DFT results

O$_6$Sr$_2$TiZr [I4/m, No. 87] by DFT (PBE) => lattice constant a 5.688 Å, lattice constant c 8.162 Å, density 5.161 g/cm³, mean distance to the nearest neighbour 2.125 Å, shortest distance between two atoms 1.982 Å
GaN$_3$ScY [P3m1, No. 156], calcium-on-scandium substitution, 1 out of 4 by DFT (PBEsol) => lattice constant a 3.255 Å, lattice constant c 7.739 Å, mean distance from the doped site to its 6 nearest neighbours 2.360 Å, change in volume per atom 2.224 %
MoS$_2$Se$_2$W [P$\bar{6}$m2, No. 187], chromium-on-molybdenum substitution, 1 out of 4 by PBE+D3(BJ) (remark: doubtful) => lattice constant a 3.201 Å, lattice constant c 12.38 Å, mean distance from the doped site to its 6 nearest neighbours 2.336 Å, change in volume per atom -1.054 %
SiTi [Cmmm, No. 65] by DFT-LDA => lattice constant a 3.587 Å, lattice constant b 4.087 Å, lattice constant c 3.766 Å, density 4.569 g/cm³, mean distance to the nearest neighbour 2.600 Å, shortest distance between two atoms 2.600 Å; vs measured: SiTi (yeite, FeB type, Pnma): density = 4.24 g/cm³ (single crystal, calculated from EBSD cell and empirical formula)
La$_2$Sb [I4/mmm, No. 139], arsenic-on-antimony substitution, 1 out of 10 by r2SCAN meta-GGA => lattice constant a 4.633 Å, lattice constant c 18.23 Å, mean distance from the doped site to its 9 nearest neighbours 3.294 Å, change in volume per atom -1.296 %
Bi$_2$InTl [Pmma, No. 51], magnesium-on-indium substitution, 25% Mg doping by r2SCAN meta-GGA => lattice constant a 4.947 Å, lattice constant b 5.029 Å, lattice constant c 9.941 Å, mean distance from the doped site to its 12 nearest neighbours 3.451 Å, change in volume per atom -1.765 %
BrCl$_5$K$_6$ [P2/m, No. 10] by DFT (PBE) => lattice constant a 7.886 Å, lattice constant b 4.551 Å, lattice constant c 11.15 Å
8H-SZn by DFT (PBE) => lattice constant a 3.849 Å, lattice constant c 25.17 Å; vs measured: a = 3.82, c = 24.96 Å (8H)
ReSTe [F$\bar{4}$3m, No. 216], arsenic-on-sulfur substitution, 12.5% As doping by DFT (PBE) => lattice constant a 10.19 Å, mean distance from the doped site to its 3 nearest neighbours 2.497 Å, change in volume per atom 0.086 %
PtSSe, two-dimensional crystal by DFT (PBEsol) => lattice constant a 3.614 Å, height between the outermost atoms 2.519 Å
CrNaSe$_2$ [R$\bar{3}$m, No. 166] by DFT (PBE) => lattice constant a 3.778 Å, lattice constant c 20.48 Å, density 4.584 g/cm³, mean distance to the nearest neighbour 2.676 Å, shortest distance between two atoms 2.569 Å; vs measured: a = 3.729, c = 20.48 Å (rhombohedral)
GeN$_2$Zn [P3m1, No. 156], iron-on-germanium substitution, 1 out of 9 by r2SCAN meta-GGA => lattice constant a 3.168 Å, lattice constant c 5.289 Å, mean distance from the doped site to its 4 nearest neighbours 1.992 Å, change in volume per atom -0.335 %
L10 FeNi by DFT (PBEsol) => lattice constant a 2.467 Å, lattice constant c 3.534 Å, density 8.841 g/cm³, mean distance to the nearest neighbour 2.467 Å, shortest distance between two atoms 2.467 Å; vs measured: a = 2.533, c = 3.582 Å (tetrataenite, X-ray diffraction); FeNi (tetrataenite, P4/mmm): density = 8.275 g/cm³ (calculated from cell)
Hf$_2$Se$_3$Te$_3$Zr [Cm, No. 8] by PBE+D3(BJ) => lattice constant a 14.43 Å, lattice constant b 3.800 Å, lattice constant c 9.230 Å, β of the conventional cell 107.2 °
AgCs$_2$F$_6$Y [Fm$\bar{3}$m, No. 225] by r2SCAN meta-GGA => lattice constant a 9.222 Å, density 4.883 g/cm³, mean distance to the nearest neighbour 2.413 Å, shortest distance between two atoms 2.166 Å
scheelite-type LuVO4 [I41/a] by DFT (PBE) => lattice constant a 4.994 Å, lattice constant c 11.04 Å, density 6.996 g/cm³, mean distance to the nearest neighbour 1.834 Å, mean distance from Lu to its 8 nearest neighbours 2.324 Å; vs measured: LuVO4 (zircon type, I41/amd): density = 6.23 g/cm³
MoSTe [P6$_3$mc, No. 186] by PBE+D3(BJ) => lattice constant a 3.317 Å, lattice constant c 12.76 Å, density 6.979 g/cm³, mean distance to the nearest neighbour 2.515 Å, mean spacing of the layers 6.382 Å
CHf$_3$N$_2$ [P$\bar{3}$m1, No. 164] by r2SCAN meta-GGA => lattice constant a 3.224 Å, lattice constant c 7.880 Å
InGa3S4 [P3m1], Si substituting for Ga (site 1 of 3), 1 in 12 by PBE+D3(BJ) => lattice constant a 3.667 Å, lattice constant c 15.56 Å, mean distance from the doped site to its 4 nearest neighbours 2.275 Å, change in volume per atom -0.631 %
AgAu$_3$In [P3m1, No. 156], tin-on-indium substitution, 1 out of 6 by DFT (PBE) => lattice constant a 4.602 Å, lattice constant c 5.737 Å, mean distance from the doped site to its 11 nearest neighbours 3.111 Å, change in volume per atom 0.036 %
zinc blende Sn$_{0.5}$Ge$_{0.5}$, aluminum-on-tin substitution, 1 out of 16 by DFT (PBE) => lattice constant a 6.177 Å, mean distance from the doped site to its 4 nearest neighbours 2.534 Å, change in volume per atom -1.379 %
NbPO5 [P4/nmm] by DFT (PBEsol) => lattice constant a 6.445 Å, lattice constant c 4.059 Å
Ge$_7$Si$_5$ [R3, No. 146], nitrogen-on-germanium substitution (next to 3 Ge and 1 Si), 14.3% N doping by r2SCAN meta-GGA => lattice constant a 6.591 Å, lattice constant c 18.71 Å, mean distance from the doped site to its 4 nearest neighbours 2.069 Å, change in volume per atom -9.266 %
HTaV [Cm, No. 8] by DFT (PBEsol) => lattice constant a 9.100 Å, lattice constant b 6.409 Å, lattice constant c 6.285 Å, β of the conventional cell 133.3 °
Pb$_7$Pt$_2$Sn [Cm, No. 8], antimony-on-lead substitution (site 5 of 5), 14.3% Sb doping by DFT (PBEsol) => lattice constant a 9.476 Å, lattice constant b 9.315 Å, lattice constant c 5.916 Å, mean distance from the doped site to its 13 nearest neighbours 3.410 Å, change in volume per atom -1.096 %
rock salt HgTe by DFT-LDA => lattice constant a 5.958 Å, density 10.31 g/cm³, mean distance to the nearest neighbour 2.979 Å, mean distance from Hg to its 6 nearest neighbours 2.979 Å; vs measured: HgTe (zincblende, F-43m): density = 8.1 g/cm³ (300 K)
CNTi$_4$ [Cmmm, No. 65], molybdenum-on-titanium substitution (next to 2 C and 1 N), 1 out of 16 by DFT (PBEsol) => lattice constant a 6.988 Å, lattice constant b 6.981 Å, lattice constant c 3.048 Å, mean distance from the doped site to its 3 nearest neighbours 2.083 Å, change in volume per atom -0.343 %
chalcopyrite CuGaSe2 [I-42d] by DFT (PBEsol) => lattice constant a 5.569 Å, lattice constant c 11.07 Å, density 5.631 g/cm³, mean distance to the nearest neighbour 2.394 Å, shortest distance between two atoms 2.381 Å; vs measured: a = 5.618 Å, density = 5.56 g/cm³ (chalcopyrite)
ordered Hf$_{0.25}$Ti$_{0.75}$O$_2$ [C222, No. 21], nitrogen-on-oxygen substitution (site 1 of 3), 1 out of 24 by DFT (PBEsol) => lattice constant a 5.407 Å, lattice constant b 9.828 Å, lattice constant c 5.416 Å, mean distance from the doped site to its 3 nearest neighbours 2.049 Å, change in volume per atom 0.289 %
Ni$_2$Pd [P$\bar{3}$m1, No. 164] by DFT (PBEsol) => lattice constant a 2.600 Å, lattice constant c 6.161 Å, density 10.31 g/cm³, mean distance to the nearest neighbour 2.474 Å, shortest distance between two atoms 2.411 Å
Ge3Sn3N8 [C2], Al substituting for Ge (site 1 of 2), 8.33% Al by DFT (PBEsol) => lattice constant a 9.992 Å, lattice constant b 7.154 Å, lattice constant c 6.986 Å, mean distance from the doped site to its 4 nearest neighbours 1.874 Å, change in volume per atom 0.251 %
CoCu$_4$Ni [R$\bar{3}$m, No. 166] by DFT (PBEsol) => lattice constant a 3.824 Å, lattice constant c 18.73 Å